Simulation summary

Compound; Symmetry; Case; Functional; Remark; Result; lab value
monoclinic Ag₂CdSnSe₂S₂; No. 5; interstitial Mg (Mgᵢ); the study of a defect (r2SCAN+rVV10, against HSE06's band edges); -; "defect formation enthalpy at mid-gap EF under the growth conditions most favourable to the defect 1.98 eV; interstitial formation energy at mid-gap (elemental reference) -1.28 eV"; -
(101̄1) MAX-phase V₂GaN surface; -; -; r2SCAN+rVV10; -; surface formation energy 2.10 J/m²; -
trigonal ordered Mg₀.₂Cd₀.₈O; No. 156; -; r2SCAN; -; bulk modulus 109 GPa; -
Ir3Zn8; C2/m; -; r2SCAN; -; bulk modulus 158 GPa; -
cubic iron (Fe); No. 229; ISPIN = 1; r2SCAN; -; theoretical bandgap 0.00 eV; Fe (Im-3m): band gap = 0 eV (a metal, no gap)
RbNdS2; R-3m; -; G₀W₀@r2SCAN, before the exciton; 4f levels left out; theoretical QP gap Eg (G₀W₀, no e–h interaction) 4.00 eV; -
monoclinic GaAl₂Sb₃; No. 9; -; r2SCAN+rVV10; -; formation energy -0.22 eV per atom; -
(010) monoclinic Ag₂HgGeS₄ surface; No. 7; -; DD-RSH-CAM, as a correction to r2SCAN+rVV10; -; "E_vac − E_VBM (DD-RSH-CAM) 6.63 eV; DD-RSH-CAM electron affinity 4.68 eV"; -
Ni2HfGa; Fm-3m; -; r2SCAN; -; formation energy -0.56 eV per atom; -
triclinic MnCu₃Si₈P₁₂; No. 1; -; HSEsol; the magnetic order is undecided; net spin moment 0.20 μ_B/atom; -
tetragonal potassium tetrafluorochlorate (KClF₄); No. 140; -; G₀W₀@r2SCAN; -; theoretical Eg^QP (G₀W₀) 8.06 eV; -
monoclinic sodium aluminum sulfate (NaAl(SO₄)₂); No. 12; -; r2SCAN+rVV10; -; net spin moment 0.00 μ_B/atom; -